DFT results

BaUO4 in #57, (1 0 2) surface plane
functional: DFT-r2SCAN
surface energy: 0.73 J/m2

Sr2Mn2O5 in #55
functional: DFT-r2SCAN
volume: 12.5 Å³/atom
expt.: volume = 12.58 Å³/atom (diffraction)

V6ReFe in I4/mmm, (100) surface
functional: DFT-r2SCAN
surface energy: 2.82 J/m2

BaLa2O4 in #227
functional: DFT-r2SCAN
shear modulus: 28 GPa
Young's modulus: 76 GPa

Rb2MgHfS4 in #13, (1 0 -1) surface plane
functional: r2SCAN+rVV10
semilocal ionisation energy: 4.63 eV
semilocal electron affinity: 2.19 eV

Ba6Zr4O13 in #123
functional: DFT-r2SCAN
volume: 17.2 Å³/atom

Pt2Cu in #12, (1 3 -1) surface plane
functional: r2SCAN+rVV10
surface energy: 2.07 J/m2

BaCaMgP2 in #36, start: r²SCAN, carriers: electrons
functional: G0W0 from r2SCAN, with spin-orbit coupling where it matters, at 300 K
density-of-states mass of the electrons by G0W0: 0.55 mₑ